First-principles data

LaRhTe (No. 62) by DFT-PBE -> magnetization M 0.0 μB per atom
Ba₃NiNb₂O₉ (No. 164) by r2SCAN+U -> magnetization M 0.0 μB per atom; vs experiment: saturation moment per atom = 0.1467 μB (polycrystal, in a saturating field, 1.4 K, high-field DC magnetization)
Ag₂UCl₆ (No. 174) by r2SCAN+rVV10 -> magnetization M 0.0 μB per atom
AlCrWO₆ (No. 102) by r2SCAN+U -> magnetization M 0.0 μB per atom